Compound; Symmetry; System; Theory; Remark; Result; measured
rhombohedral LaSb5O12; R-3m, rhombohedral; -; DFT (PBEsol); -; formation enthalpy -1.74 eV atom⁻¹; -
monoclinic GeSiO4; C2, monoclinic; biaxially strained by +3% in the (010) plane; HSE06 hybrid DFT; -; calculated E_gap 5.40 eV; -
orthorhombic K2CuAs; Cmcm, orthorhombic; at 3 GPa; r²SCAN+D3(BJ); -; me* 0.39 m0; -
orthorhombic TiNbN2; Pmm2, orthorhombic; -; DFT (PBEsol); without LO-TO splitting; top zone-centre optical mode 581 cm⁻¹; -
monoclinic Hf6TaNbC8; C2/m, monoclinic; -; SevenNet-0 (machine-learned potential); -; formation enthalpy -0.92 eV atom⁻¹; -
CdTe; -; -; PET-OMAD-S (machine-learned potential); -; cell volume per atom 34.3 Å^3/atom; volume 34.01 Å³/atom (diffraction)
monoclinic SnGeTe2; Cm, monoclinic; biaxially strained by -0.5% in the (100) plane; DFT-LDA; -; cell volume per atom 27.8 Å^3/atom; -
ZnO; -; biaxially strained by +0.75% in the (0001) plane; Tersoff (force field); -; "energy relative to the unstrained structure 0.911 meV atom⁻¹; mean in-plane normal stress in the tension-positive convention 1.651 GPa"; -
monoclinic Pb3SnTi2O9; Cm, monoclinic; +1% strain along the [010] axis, no transverse cell relaxation; LDA+U; -; direction-averaged hole mass mh (harmonic mean) 0.598 m0; -
PdCoSi; Pm; -; DFT (PBEsol); -; cell volume per atom 12.2 Å^3/atom; -
orthorhombic PbTiO3; Amm2, orthorhombic; -; r²SCAN+rVV10; doubtful: it includes the strain energy of another functional's geometry; formation enthalpy -2.65 eV atom⁻¹; PbTiO3 (P4mm): formation enthalpy -1194 kJ/mol (298 K, Kubaschewski's thermochemical tables)
cubic ReNi2Si; Fm-3m, cubic; -; rSCAN; -; "electronic DOS in a window of about ±0.2 eV centered on the Fermi energy 0.744 states/eV per atom; ⟨vF⟩ 3.175 10⁵ m/s; spin polarization near the Fermi level -9.39 %"; -
orthorhombic SrBiO2I; Cmcm, orthorhombic; biaxially strained by +0.5% in the (010) plane; DFT (PBEsol); -; "lattice parameter a 5.888 Å; cell parameter along the b axis 13.33 Å; c-axis lattice parameter 5.771 Å; crystallographic density Dx 6.680 g/cm^3; average nearest-neighbour interatomic distance 2.535 Å; shortest bond length from I to its first coordination sphere 3.517 Å"; SrBiO2I (Cmcm): a = 5.872, b = 13.534, c = 5.736 Å (diffraction, on the paper's own axes)
C40 WSi2; -; -; r2SCAN meta-GGA; -; calculated direct band gap 0.846 eV; -
monoclinic In2NSb; Cm, monoclinic; [100] axis strained uniaxially by -2.4%; DFT-LDA; doubtful: the average over energy may be far from the value at the Fermi level itself, and can even change the other way; electronic DOS in a window of about ±0.2 eV centered on the Fermi energy 0.186 states/eV per atom; -
trigonal W4S3Se5; P3m1, trigonal; biaxially strained by +2% in the (0001) plane; rev-vdW-DF2; -; me* 0.42 m0; -
rhombohedral InCu3O2; R-3m, rhombohedral; at 7.5 GPa; DFT (PBE); -; electronic DOS in a window of about ±0.2 eV centered on the Fermi energy 0.124 states/eV per atom; -
CdZn3S2Te2; Amm2; Imm2 order; PET-MAD-S 1.6 (machine-learned potential); -; energy difference ΔE with respect to the Cmm2 ordered configuration 2.816 meV atom⁻¹; -
trigonal In2GaAs3; P3m1, trigonal; -; PET-OMat-S (machine-learned potential); -; C44 24.54 GPa; -
Li2TaSbO6; R3; -; vdW-DF-cx; -; calculated E_gap 2.63 eV; -
Rh; Fm-3m; at 15 GPa; WC; -; "electronic DOS in a window of about ±0.2 eV centered on the Fermi energy 1.207 states/eV per atom; ⟨vF⟩ 6.501 10⁵ m/s"; -
Ru2Co4NiPt; P2/m; -1.5% biaxial strain in the (010) plane; DFT (PBE); -; net magnetic moment μ 0.91 μB per atom; -
orthorhombic PbHfCl6; Pmma, orthorhombic; -; rVV10; -; calculated E_gap 0.00 eV; -
hexagonal Ag2B3; P63/mmc, hexagonal; -; DFT (PBE); -; cell volume per atom 11.8 Å^3/atom; -